Simulation summary

Ga2NTa3(001) surface (space group P4132), 3.5 Å thick by HSE06 => DOS near EF (about ±0.2 eV) 0.430 states/eV per atom
MgLaNi2As2 (space group P-3m1), (10-10) surface, 10.7 Å film by WC => DOS near EF (about ±0.2 eV) 0.588 states/eV per atom
PuRh3 (space group Pm-3m), neutral Pu vacancy, 32-atom cell by PBEsol => mean outward relaxation of the nearest neighbours around the defect -0.070 Å, largest displacement magnitude among host-lattice atoms 0.070 Å
Mg2CdZn5O8 (space group P3m1), neutral Cd-on-Mg antisite (site 2 of 2), 48-atom cell, from the pure elements by MS-PBEl (remark: doubtful: it includes the strain energy of another functional's geometry) => defect formation enthalpy ΔHf 3.77 eV
rock-salt neptunium monotelluride, Te-site Br (BrTe), 1/16 substitution by HSE06 => total spin moment per cell 69.72 Bohr magnetons, maximum atom-resolved spin moment 4.098 Bohr magnetons
ordered CdSn0.5Ge0.5As2 (space group C2) by HSE06 (remark: doubtful: it includes the strain energy of another functional's geometry) => formation energy referenced to the I-42d phases of CdSnAs2 and CdGeAs2 2.747 meV atom⁻¹
H6IrMgNa (space group F-43m), neutral Na antisite on the Mg site (NaMg), 36-atom simulation cell by PBEsol => calculated max. energy gap near EF 2.805 eV, calculated HOMO-LUMO gap 0.000 eV
Cd2SeS (space group P-4m2) by PBEsol+D3 => formation energy referenced to the F-43m phases of CdS and CdSe 5.302 meV atom⁻¹
La5AgSn2 (space group I4/mmm) by HISS => DOS near EF (about ±0.4 eV) 0.848 states/eV per atom
LuH2Br, neutral Lu vacancy in a sheet, 32-atom cell by r2SCAN => separation of the outermost nuclei along the surface normal 6.966 Å, mean outward relaxation of the nearest neighbours around the defect 0.350 Å, largest displacement magnitude among host-lattice atoms 2.114 Å
Ta5Cu (space group C2/m), (110) surface, 6.4 Å film by HSE12s => calculated energy gap 0.00 eV
Co3Cu (space group P4/mmm), (110) surface, 8.7 Å film by HSE06 (remark: doubtful: the cells may be in different spin or electronic states, so their differences needn't come from the stated change) => DOS near EF (about ±0.2 eV) 0.171 states/eV per atom, spin polarization P close to the Fermi level 11.15 %, maximum atom-resolved spin moment 2.208 Bohr magnetons
HfSbTi (space group P4/nmm) by PBEsol+DMFT => largest paramagnetic-state d-shell local moment at long times 0.255 Bohr magnetons, largest instantaneous d-shell moment m_inst 1.678 Bohr magnetons
MoP (space group I41md) by r²SCAN+SOC => V/N 14.5 Å³ per atom; vs lab value: MoP (P-6m2): volume 14.35 Å³/atom (diffraction)
Ag4AlZn2 (space group Cmmm), neutral Zn antisite on the Al site (ZnAl), 28-atom supercell, referenced to the pure elements by PBEsol => defect formation enthalpy ΔHf 0.23 eV
Cd2Co6Si3Zn (space group Cmmm) by PBEsol (remark: doubtful: it relaxed to a cell whose proportions differ from the given one's by over 8%) => longitudinal sound speed in the polycrystalline material 6.014 km/s, polycrystalline shear wave velocity 3.285 km/s, θD from the mean sound velocity 479.4 K
CoCuPt(110) surface (space group P4mm), 3.8 Å thick by PBEsol => specific surface energy 2.27 J m⁻²
ordered Na0.5Li0.5Mg2InSe4 (space group Pm) by r2SCAN => average distance from Na to its 4 nearest neighbors 2.743 Å, average distance from Li to its 4 nearest neighbors 2.591 Å
Fe4Mn2Ni5Pd (space group P2/m), Mn-site Cr (CrMn), 1/4 substitution by PBEsol (remark: doubtful) => substitution energy E_sub -0.16 eV
Ba8La (space group I4/mmm), neutral Ba vacancy defect (VBa) (next to 10 Ba and 2 La), 27-atom simulation cell by PBEsol => DOS near EF (about ±0.4 eV) 1.801 states/eV per atom
B2CaS4 (space group Cc), neutral B vacancy defect (VB) (3-fold site), 42-atom supercell, referenced to the pure elements by r2SCAN => defect formation enthalpy ΔHf 2.56 eV
NNbZr(100) surface (space group P4/nmm), 8.2 Å thick by optB86b-vdW (remark: doubtful: it includes the strain energy of another functional's geometry) => specific surface energy 2.61 J m⁻²
IrTa (space group I41/amd) by r²SCAN+rVV10 => DOS near EF (about ±0.2 eV) 0.504 states/eV per atom, avg. Fermi velocity vF 5.054 10⁵ m/s
CrKO6Os(11-20) surface (space group P312), 5.1 Å thick by LDA (remark: not the ground state) => maximum atom-resolved spin moment 0.954 Bohr magnetons